Simulation summary

With DFT-PBEsol, we obtain for orthorhombic TaRuRhCo in Pmmm (ε_[010] = +1.5%, uniaxial) (remark: without LO-TO splitting) a maximum zone-center phonon frequency (no LO-TO splitting) of 229 cm^-1.

With PBE0@PBE, we obtain for monoclinic MgCdZn2O4 in Pm a theoretical E_gap of 3.05 eV.

With SevenNet-0 (machine-learned potential), we obtain for tetragonal lithium phosphate in I4/mmm a lowest optical-branch frequency at the BZ center (negative for an imaginary mode) of -596.0 cm^-1.

With DFT-PBEsol, we obtain for Nb2CrN3 in Immm (at 3 GPa) an average DOS within approximately ±0.2 eV of the Fermi level of 0.559 states/eV per atom, a spin polarization ratio near the Fermi energy of 39.75 % and a maximum local spin moment of 2.383 μB.

With DFT-HSE06, we obtain for orthorhombic BST50 in Cmmm (constrained to the BaSrHf2O6 lattice) a theoretical smallest direct gap of 2.861 eV. As measured, BaSrTi2O6 (alloy, Pm-3m) has a smallest direct gap of 3.96 eV (film, optical transmittance).

Calculations on hexagonal Gd2Au2GaP in P-6m2 (external pressure of 2 GPa) with DFT-PBEsol yield a N(E_F) of 0.602 states/eV per atom, a spin polarization ratio near the Fermi energy of 19.05 % and a maximum local spin moment of 6.967 μB.

With PBE+U, we obtain for trigonal Sr3Fe2TeO9 in P-3m1 a volume of 12.8 Å³/atom.

With DFT-PBEsol, we obtain for orthorhombic Au4In7Sb in Amm2 (external pressure of 2 GPa) a unit cell dimension a of 4.603 Å, a b-axis lattice constant of 9.225 Å, a unit cell dimension c of 12.97 Å, a crystallographic density D_x of 10.33 g/cm3, a nearest-neighbor distance averaged over all atoms of 2.798 Å and a min. Sb–1NN distance of 2.825 Å.

Calculations on tetragonal ordered Hg0.25Zn0.75S in P-4m2 ((001) in-plane biaxial strain of +1.2%) with DFT-PBEsol yield a lowest optical-branch frequency at the BZ center (negative for an imaginary mode) of 34.45 cm^-1.

With PET-OMat-S (machine-learned potential), we obtain for trigonal VSiC2 in P3m1 a formation energy per atom of 0.01 eV per atom.

With DFT-PBEsol, we obtain for tetragonal PbTi2SnSe6 in P4/mmm (remark: doubtful) an average DOS within approximately ±0.2 eV of the Fermi level of 0.450 states/eV per atom.

With DFT-r2SCAN, we obtain for monoclinic ordered Mg0.2Zn0.8O in C2/m a m_e* of 0.25 m0.

Calculations on Sn2CGe in R3m with DFT-PBE (remark: doubtful: it includes the strain energy of another functional's geometry) yield a formation energy per atom of 0.64 eV per atom.

With DFT-r2SCAN, we obtain for spinel Y2CdS4 in Fd-3m (+1.5% biaxial strain in the (001) plane) (remark: without LO-TO splitting) a maximum zone-center phonon frequency (no LO-TO splitting) of 330 cm^-1.

With DFT-PBEsol, we obtain for trigonal GeSiCSn in P3m1 (-3% (0001) biaxial strain, out-of-plane dimension fixed) an average DOS within approximately ±0.2 eV of the Fermi level of 0.094 states/eV per atom, a strain energy E_s of 28.24 meV per atom and an average in-plane stress (tensile positive) of -8.616 GPa.

With PBE+D3(BJ), we obtain for Ga5PAs3Sb in Cm a formation energy per atom of -0.28 eV per atom.

Calculations on trigonal Hf2ZrS6 in P-3m1 with DFT-PBE yield a theoretical smallest direct gap of 1.477 eV.

Calculations on tetragonal KCuCrN2 in P-4m2 with DFT-PBE yield a maximum local spin moment of 1.998 μB.

Calculations on trigonal ordered Ga0.5Al0.5As in P3m1 ((0001) in-plane biaxial strain of -1.6%) with DFT-PBEsol yield an ε_⊥ (normal to the (0001) plane) of 0.762 %.

Calculations on tetragonal CrTiN2 in P4/mmm (ε_[001] = +3.6%, uniaxial) with DFT-PBEsol yield a magnetic moment per atom of 0.60 Bohr magnetons per atom.

With DFT-PBE, we obtain for monoclinic PdCrO2 in C2/m (+3% (001) biaxial strain, out-of-plane dimension fixed) a magnetic moment per atom of 0.00 Bohr magnetons per atom.

Calculations on B2 CoFe (ε_[110] = -3%, uniaxial) with DFT-PBEsol yield an average DOS within approximately ±0.2 eV of the Fermi level of 0.740 states/eV per atom, a mean magnitude of the group velocity on the Fermi surface of 3.383 10⁵ m/s, a spin polarization ratio near the Fermi energy of -63.19 %, a maximum local spin moment of 2.688 μB, a strain energy E_s of 8.627 meV per atom and a uniaxial tensile stress (negative in compression) of -7.616 GPa. Experimentally, unstrained CoFe (ordered CsCl type, Pm-3m) has an ordered moment of 3.05 μB (for Fe, approximate).

With GLLB-SC, we obtain for GeSi2O6 in C222 (+1.6% uniaxial strain along [001], other dimensions held) a theoretical E_gap of 7.56 eV.

Calculations on monoclinic ordered Sc0.5In0.5N in C2/m ((001) in-plane biaxial strain of +0.8%) with DFT-PBE yield a theoretical E_gap of 1.33 eV.